formula	space group	case	method	remark	calculated band gap Eg [eV]	measured
triclinic C10H10Br2N2	#2	P = 1 GPa	HISS	-	2.43	-
monoclinic Fe5Ni6Ga	#12	-	r2SCAN	-	0.00	-
hexagonal MgCdZnS3	#186	-	PBEsol+U	-	1.66	-
orthorhombic Au2Ag2SnBi	#63	-	MS0	-	0.00	-
tetragonal Ba2Sr4TiO8	#139	-	DD-r2SCANH	-	4.84	-
cubic NbVBr6	#225	P = 2 GPa	TM	-	0.00	-
orthorhombic AgCd2AlS4	#40	-	HSE06	-	1.96	-
tetragonal BaLa5O8	#82	-	HSE06	-	0.00	-
trigonal CdZn5Se4Te2	#157	+1.6% isotropic strain within the (0001) plane	HSE06	-	1.85	-
monoclinic bismuth tetroxide	#15	-	r2SCAN+rVV10	-	1.54	band gap = 2.0 eV (powder)
trigonal Mg2PbCl6	#162	biaxially strained by +3% in the (0001) plane, cell otherwise fixed	RS-DDH	-	6.18	-
tetragonal K2MgGeS4	#121	-	B1WC	-	4.09	-
orthorhombic Fe2YO	#74	uniaxial strain ∥ [010]: -1.5%, transverse dimensions constant	PBEsol+DMFT	-	0.00	-
tetragonal Ba2SeH2	#139	uniaxial strain ε = +1.6% along [100]	HSE06	-	2.94	-
Pt3Ni	P4/mmm	-0.8% uniaxial strain along [001]	PBEsol+DMFT	-	0.00	-
cubic KBaP	#216	-2.4% isotropic strain within the (110) plane	DD-r2SCANH	-	2.22	-
TiSeO	P31	-	HSE06	-	2.28	-
Zr4VMo5Ir2	Amm2	-	MS1	-	0.00	-
trigonal CuAuNiSn2	#156	-	HISS	-	0.00	-
zinc-blende CdSe	F-43m	+0.8% biaxial strain in the (110) plane	evGW0@r2SCAN	-	1.57	unstrained CdSe (zincblende, F-43m): band gap = 1.7 eV (300 K)
tetragonal dimolybdenum nitride	#136	-	HSE06	-	0.00	Mo2N (phase not stated): band gap = 0 eV (a metal, no gap)
C4H7BrClNS2	Cc	-	HSE06+D3	-	3.57	-
COSe	R3m	-	QSGW	-	8.13	-
tetragonal EuRuAs	#129	-	HSE06+D3(BJ)	-	0.00	-
tetragonal Rb2LiAuH6	#139	-	HSE06	-	3.63	-
orthorhombic ordered In0.8Ga0.2P0.8Sb0.2	#44	-	BLYP	-	0.00	-
monoclinic ordered Ba0.75Sr0.25PdTe	#5	+1.5% isotropic strain within the (010) plane	mBJ	-	0.42	-
tetragonal CaMgSn2Al	#119	in the unit cell of CaMgGa2Al	optB88-vdW	-	0.00	-
tetragonal FeRuPt4Ni4	#99	+1.5% isotropic strain within the (110) plane	mBEEF	-	0.00	-
C30H15IN9	P1	at 1 GPa	HSE06+D3(BJ)	doubtful: a missing or small moment may come from starting with too little spin, or none	0.00	-
monoclinic CsHTe	#11	P = 0.5 GPa	PBEsol	-	1.90	-
monoclinic C5H8NO3PS	#14	-	DD-r2SCANH	-	5.40	-